Computed values

[PET-OMat-S (machine-learned potential)] Heusler TiCo₂Mn: volume = 12.5 Å³/atom
[PET-OMat-S (machine-learned potential)] C4 Si3 Ta1 [Cm], (100) plane strained biaxially by +0.5%: volume = 11.0 Å³/atom
[WC] HfN (hafnium mononitride) [P6₃/mmc]: volume = 11.4 Å³/atom; vs measured: HfN (Fm-3m): volume 11.53 Å³/atom (diffraction)
[DFT-PBEsol] Ir1 O4 Ru1 [P2₁/c], (001) plane strained biaxially by -1.5%: volume = 9.3 Å³/atom
[DFT-PBE] Nb1 O5 Ta1 [C2/m]: volume = 14.1 Å³/atom
[GFN1-xTB (tight binding)] N4 Pb1 Si2 [I-42d]: volume = 12.5 Å³/atom
[DFT-PBE] R8 germanium [R-3]: volume = 21.6 Å³/atom; vs measured: Ge (Fd-3m): volume 22.64 Å³/atom (298 K, diffraction)
[rigid-ion Morse (force field)] Mg1 O2 Zn1 [P3m1], (0001) plane strained biaxially by -1.5%: volume = 11.7 Å³/atom
[DFT-PBEsol] TiSiO4 [P2/c], at 16 GPa: volume = 9.2 Å³/atom
[PET-MAD-S 1.6 (machine-learned potential)] TaNb6P7 [R-3m]: volume = 16.5 Å³/atom
[DFT-PBEsol] Mo5 N6 Ta1 [C2/m]: volume = 9.9 Å³/atom
[PET-MAD-S 1.6+D3(BJ) (machine-learned potential)] Ga1 Hg1 In1 Te4 [Ama2]: volume = 33.5 Å³/atom